Computed values

* 3R-MoS2 in R3m, sheet, 4 layers: PBE computed E$_{g}$^dir 1.524 eV
* Y2ScGaN4 in R3m, (11-20) surface, 6.6 Å film: r2SCAN+rVV10 computed E$_{g}$^dir 1.511 eV
* Al$_{3}$P$_{2}$As in P3m1, (11$\bar{2}$0)-oriented surface, 5.9 Å film: AM05 computed E$_{g}$^dir 0.376 eV
* orthorhombic tridymite (SiO$_{2}$) in C222$_{1}$, (110)-oriented surface, 4.4 Å film: PBE computed E$_{g}$^dir 5.415 eV [experiment: bulk SiO2 (P42/mnm): optical gap 8.75 eV (single crystal, 290 K, optical absorption threshold)]